HSE06+D3 predicts that C2H2N2O (space group #62) (at p = 1 GPa) has a cell volume per atom of 11 Å3/atom.
PBEsol predicts that magnesium hexafluorostannate (space group #225) has a cell volume per atom of 15 Å3/atom.
HSE06 predicts that KLiMnO2 (space group C2/m) (spins alternating (010) planes) has a cell volume per atom of 14 Å3/atom.
PBEsol gives Ti5Co4Al (space group P4/mmm) (-3% biaxial strain in the (110) plane) a cell volume per atom of 13 Å3/atom.
PBEsol gives BiNa2Rb (space group #63) a cell volume per atom of 40 Å3/atom.
vdW-DF3-opt2 predicts that Rb2CaMgAs2 (space group P-4m2) has a cell volume per atom of 31 Å3/atom.
OFR2 predicts that ordered CdS0.25Se0.5Te0.25 (space group #123) (at p = 1.5 GPa) has a cell volume per atom of 23 Å3/atom.
LDA predicts that CrTi3Te6 (space group #148) (remark: doubtful: the run may have ended in a false, metastable or unconverged electronic or spin state) has a cell volume per atom of 22 Å3/atom.
PET-OMAD-S+D3(BJ) (machine-learned potential) gives Ga2Sr3As4 (space group #15) a cell volume per atom of 25 Å3/atom.
Experimentally, In2Ba3O6 (I4/mmm) has a volume of 17.33 Å³/atom (diffraction). PBEsol gives In2Ba3O6 (space group #139) a cell volume per atom of 17 Å3/atom.
PBEsol predicts that SrRhCl6 (space group R-3m) has a cell volume per atom of 27 Å3/atom.
In experiments on unstrained Pt (Fm-3m), the volume is 15.09 Å³/atom (diffraction). WC predicts that platinum (space group #166) (ε_biax = +2% in the (0001) plane) has a cell volume per atom of 15 Å3/atom.
HSE06 predicts that SrCaPb4O10 (space group P1) has a cell volume per atom of 15 Å3/atom.
PET-MAD-S 1.6 (machine-learned potential) predicts that ordered Sn0.125Si0.875C (space group #160) has a cell volume per atom of 11 Å3/atom.
In the lab, unstrained SiC (R3m) shows a volume of 10.35 Å³/atom (diffraction). r2SCAN predicts that 27H-carborundum (ε_biax = +1% in the (0001) plane) has a cell volume per atom of 11 Å3/atom.
r2SCAN predicts that FeRu2Ti3 (space group #123) (at p = 12 GPa) has a cell volume per atom of 13 Å3/atom.